Simulation summary

LiScS2 (R-3m) by DFT-HSE06 -> calculated smallest direct gap 3.644 eV
nitratine (NaNO3) (R-3c), +1.5% biaxial strain in the (11-20) plane by rSCAN -> calculated smallest direct gap 3.752 eV
SrCaHfSnO6 (I-4) by DFT-PBE -> calculated smallest direct gap 4.166 eV
CaMgH4 (P2_1/m) by SCAN -> calculated smallest direct gap 3.600 eV
GaAlAsSb (P3m1), using the GaAlPSb cell parameters by DFT-r2SCAN -> calculated smallest direct gap 0.860 eV
MgH2MoO5 (P-1), +1% strain applied along the [001] axis by PBE0@PBE -> calculated smallest direct gap 6.681 eV
ScNbO4 (P-4m2), at 20 GPa by GW (G₀W₀@LDA) -> calculated smallest direct gap 3.538 eV; vs lab value: ScNbO4 (monoclinic wolframite-type, P2/c) at ambient pressure: band gap 4.8 eV (powder, UV-vis diffuse reflectance)
InGaAlP3 (P3m1) by GW (G₀W₀@PBE) -> calculated smallest direct gap 1.850 eV
GaAlO3 (R3), +1% biaxial strain in the (0001) plane by PBE+D3 -> calculated smallest direct gap 3.870 eV; vs lab value: GaAlO3 (alloy, R-3c): band gap 6.45 eV (film, XPS energy-loss onset)
Sr2SnTiO6 (P4/mmm), using the Ba2SnTiO6 cell parameters by DFT-PBEsol -> calculated smallest direct gap 2.250 eV
Mg3SeTe2 (Imm2) by DFT-r2SCAN -> calculated smallest direct gap 2.825 eV
Li7TaO6 (R3), -0.5% strain applied along the [0001] axis by HSE06@PBE -> calculated smallest direct gap 6.741 eV
GeSi11 (Cm), (001) in-plane biaxial strain of +1.2% by DFT-PBEsol -> calculated smallest direct gap 0.833 eV
rock-salt GaN by revPBE -> calculated smallest direct gap 2.432 eV; vs lab value: GaN (2H, P63mc): band gap 3.4 eV
LiC (Immm), (001) in-plane biaxial strain of +1.5% by DFT-PBEsol -> calculated smallest direct gap 3.575 eV
Ba2ScTaO6 (Pmm2) by DFT (LDA) -> calculated smallest direct gap 1.419 eV; vs lab value: Ba2ScTaO6 (Fm-3m): band gap 4.66 eV (powder, diffuse reflectance)
HfSe2, 2D form by DFT-PBEsol -> calculated smallest direct gap 1.390 eV
ZrTiO4 (I-4m2), +1.6% (001) biaxial strain, out-of-plane dimension fixed by DFT-PBE -> calculated smallest direct gap 2.363 eV; vs lab value: unstrained ZrTiO4 (alloy, Pbcn): band gap 3.65 eV (diffuse reflectance at room temperature)
BePb4SSe4 (I4mm) by DFT-PBE -> calculated smallest direct gap 0.711 eV
LiNbO3-type ZnTiO3 (R3c) by GW (G₀W₀@PBE) -> calculated smallest direct gap 4.670 eV; vs lab value: ZnTiO3 (R-3): band gap 3.06 eV
InSe (I4/mcm) by rSCAN -> calculated smallest direct gap 0.196 eV; vs lab value: InSe (rhombohedral, R3m): smallest direct gap 1.35 eV
LaScSi2O7 (C2), +2.4% biaxial strain in the (010) plane by DFT-HSE06 -> calculated smallest direct gap 6.673 eV
wurtzite MgTe, (0001) in-plane biaxial strain of -1.2% by HSEsol -> calculated smallest direct gap 3.180 eV; vs lab value: unstrained MgTe (β, wurtzite, P63mc): band gap 3.49 eV (direct)
CdZn2Te3 (Cm), ordered Cm structure with 39% unlike-atom pairs by HSE06@PBE -> calculated smallest direct gap 1.618 eV